rhombohedral Sr2TeBr2 in R-3m, rhombohedral
functional: r2SCAN+rVV10
crystallographic density D_x: 4.18 g/cm^3
E_compound − E_competing phases: 44 meV atom⁻¹
E_coh: 4.10 eV per atom

MgHfB4 in Immm
functional: phonons alone in r2SCAN, at 300 K
r2SCAN electron mean free path at 300 K: 14.2 nm

monoclinic MnTi2O2(PO4)2 in P21/c, monoclinic
functional: r2SCAN+U
remark: without scattering by spins
a-axis lattice thermal conductivity κ_lat at 300 K (r2SCAN+U, phonon BTE): 4.32 W/m·K
b-axis lattice thermal conductivity κ_l at T = 300 K from Boltzmann transport theory at the r²SCAN+U level: 3.59 W/m·K
phonon thermal conductivity in the c direction at 300 K from the BTE with r2SCAN+U force constants: 3.82 W/m·K
maximum directional κ_L at 300 K from the r2SCAN+U phonon Boltzmann transport equation: 4.74 W/m·K
r2SCAN+U BTE mean phonon thermal conductivity at 300 K neglecting phonon-isotope scattering: 4.04 W/m·K

Mg3ZnS4 in P-43m
functional: a fit to the RPA's screening (on r2SCAN's bands)
range-separation parameter μ: 1.21 Å⁻¹

rhombohedral Mn2CrSbO6 in R3, rhombohedral, temperature: 300
functional: Boltzmann equation in the hybrid HSE06
average phonon linewidth as a percentage of frequency at 300 K from a BTE calculation at the HSE06 level: 1.68 %
fractional contribution of the wave-like channel to κ_ph at T = 300 K (BTE, HSE06 force constants): 2.87 %

triclinic LiNb2O5 in P-1, triclinic
functional: DFT (r2SCAN)
crystallographic density D_x: 4.94 g/cm^3
E_compound − E_competing phases: 63 meV atom⁻¹
E_coh: 6.32 eV per atom

cubic K2GeH6 in Fm-3m, cubic
functional: r2SCAN+rVV10
V/N: 13.1 Å³ per atom

monoclinic CrV2S4 in C2/m, monoclinic
functional: DFT (r2SCAN)
highest magnetic moment on any atom: 2.66 μB
saturation magnetisation μ_0M_s: 0.00 T
abs(P(E_F)): 0.00 %
energy of the lowest non-ferromagnetic order relative to the ferromagnetic state: -113 meV per magnetic atom

monoclinic Zn2TeS in Cm, monoclinic
functional: r2SCAN+rVV10
crystallographic density D_x: 5.15 g/cm^3
E_compound − E_competing phases: 48 meV atom⁻¹
E_coh: 2.94 eV per atom

trigonal Zn2Mn2Nb2O9 in P-3c1, trigonal
functional: DFT (r2SCAN)
V/N: 11.3 Å³ per atom
observed: Zn2Mn2Nb2O9 (P3c1): volume = 11.46 Å³/atom (diffraction)

trigonal scandium tellurate in P321, trigonal, wavelength: 248, thickness: 2000, diameter: 50, bias: 3, gap: HSE06, bands: semilocal
functional: HSE06, with r2SCAN's spin-orbit correction
calculated absorber energy bandgap (E_g) in the photodiode: 4.97 eV

orthorhombic LiRa3Zr5Ta3O21 in Cmc21, orthorhombic
functional: DFT (r2SCAN)
formation energy per atom: -3.41 eV per atom